Computed values

Crystal  Symmetry  Case  Theory  V/N [Å³/atom]  measured
TaPt2  Immm, orthorhombic  -  rev-vdW-DF2  15.9  TaPt2 (Cmcm): volume 15.90 Å³/atom (diffraction)
BaTa2F6  P-31m, trigonal  -  HSE06  15.0  -
ZnPtO3  R3c, rhombohedral  -  r2SCAN+D3(BJ)  10.5  -
Ga2NAs  P3m1, trigonal  -  rMS-RPBEl  17.1  -
Li2CdSnTeSe3  Cm, monoclinic  -  PBEsol  27.0  -
HfZrS2Te2  P-3m1  +1% biaxial strain in the (0001) plane  rVV10  27.2  -
CaF2  P42/mnm, tetragonal  -  LDA  15.2  CaF2 (Fm-3m): volume 13.59 Å³/atom (298 K, diffraction)
LaPdGe2Si  I4mm, tetragonal  -  PBEsol  19.1  -
MgRh2In  Fm-3m, cubic  -  HSE06  15.5  -
Cd3ZnSTe3  P3m1, trigonal  -  HISS+SOC  30.6  -
Zn2SnSe4  P-42m, tetragonal  -  HSE06  25.9  -
Ag2CdSiSSe3  Cm, monoclinic  -  HSE06  25.0  -